At the HSE06 level, PbHfS$_3$ (No. 167) shows a volume per atom of 23.1 Å³/atom. Experiment gives PbHfS3 (Pnma) a volume of 23.40 Å³/atom (diffraction).

According to TM, 6H-SiC (P63mc) (+3.6% shear strain between [11-20] and [1-100]) has an electron effective mass m* of 0.46 m0. As measured, unstrained SiC (6H, P63mc) has an electron mass of 0.69 m_e.

According to HSE06, In3AlGaP2As3 (Pm) (-1.6% uniaxial strain along [001]) has a longest Al–neighbour distance in the first coordination sphere of 2.505 angstrom and a ⟨ε$_⊥$⟩ of 0.414 %.

According to WC, pseudocubic Si$_3$P$_4$ (No. 215) has an E$_{form}$ of -0.13 eV/atom.

At the MACE-MPA-0 (machine-learned potential) level, B5P2AsSb2 (P1) (P1 order with 44% unlike pairs) shows a volume per atom of 14.7 Å³/atom.

At the PBEsol level, FeBSi (No. 12) shows a volume per atom of 9.9 Å³/atom.

According to vdW-DF, CaTiSeO$_6$ (No. 162) (remark: doubtful: it includes the strain energy of another functional's geometry) has an energy relative to the P312 ordering of 132.1 meV atom⁻¹.

At the MS-B86bl level, CsIBr (No. 12) (100% unlike-species pairs, C2/m ordering) (remark: doubtful: it includes the strain energy of another functional's geometry) shows an energy per atom referenced to the Cm-ordered phase with 100% unlike pairs of -8.855 meV atom⁻¹.

According to LDA, CuAl (No. 166) (remark: doubtful: it includes the strain energy of another functional's geometry) has an E$_{form}$ of -0.11 eV/atom. As measured, CuAl (η2, C2/m) has a formation enthalpy of -39.9 kJ/mol.

At the PBEsol level, IrCo$_4$Ag$_3$ (No. 156) shows a volume per atom of 13.3 Å³/atom.

According to PBEsol, BaSrHgGe (No. 215) has an E$_{form}$ of -0.53 eV/atom.

At the PBEsol level, ordered Ba$_{0.5}$Sr$_{1.5}$Cd$_2$Bi$_2$S (No. 38) shows a volume per atom of 31.1 Å³/atom.

At the PBEsol level, UNiGa (P-62m) shows an elastic modulus C$_{13}$ of 123.6 GPa, an elastic modulus C$_{33}$ of 242.9 GPa, an elastic modulus C$_{44}$ of 70.99 GPa, a largest local spin magnetic moment μ$_{spin}$ of 1.478 Bohr magnetons, a Poisson's ratio from the Hill-averaged bulk and shear moduli of 0.337 and a polycrystalline longitudinal elastic wave velocity v$_l$ of 4.061 km s⁻¹.

According to revTPSS, SrHg$_2$Ga$_2$ (No. 129) (remark: doubtful: it includes the strain energy of another functional's geometry) has an E$_{form}$ of -0.38 eV/atom.

At the PBE0 level, Cu2CdIn2Se5 (Cm) (-0.8% biaxial strain in the (001) plane) shows a computed smallest direct gap of 1.234 eV.

According to PBEsol, ScHfIrCo (F-43m) (+2% biaxial strain in the (110) plane, other dimensions held) has an orbital magnetic moment μ$_L$ of the most magnetic species of 0.050 Bohr magnetons, an E$_{strain}$ of 14.22 meV atom⁻¹ and an average in-plane stress (σ$_{xx}$ + σ$_{yy}$)/2 (tensile > 0) of 7.083 GPa.

According to revTPSS, CoSn2 (I4/mcm) (+3% uniaxial strain along [100]) has a computed band-gap energy of 0.00 eV.

At the PBEsol level, Sc$_3$Cd$_2$In (No. 123) (under biaxial strain of -1.2% in the (100) plane) shows a volume per atom of 21.2 Å³/atom.

At the AM05 level, Fe$_6$TlSn (No. 123) shows a net spin moment of 1.68 μB/atom.

According to PBEsol, NbWAl$_2$Rh$_2$ (No. 44) (remark: without LO-TO splitting) has a top zone-centre optical mode of 541 cm^-1.

At the revTPSS level, CoNiAl (No. 107) shows a DOS within ~0.2 eV of E$_F$ of 1.236 states/eV per atom, a ⟨v$_F$⟩ of 2.049 10⁵ m/s, a spin polarization near the Fermi level of -64.00 % and a largest local spin magnetic moment μ$_{spin}$ of 1.104 Bohr magnetons.

At the r²SCAN level, MoIr$_2$Co (No. 63) (under biaxial strain of +1.5% in the (001) plane) shows a DOS within ~0.2 eV of E$_F$ of 0.871 states/eV per atom, an E$_{strain}$ of 11.16 meV atom⁻¹ and an average in-plane stress (σ$_{xx}$ + σ$_{yy}$)/2 (tensile > 0) of 8.593 GPa.

According to r²SCAN, La$_3$PbB (No. 221) (lattice fixed to that of Tm$_3$PbB) has a DOS within ~0.2 eV of E$_F$ of 0.547 states/eV per atom.

According to HISS, Ni4GaSn2Sb (I4/mmm) has a volume per atom of 16.7 Å³/atom.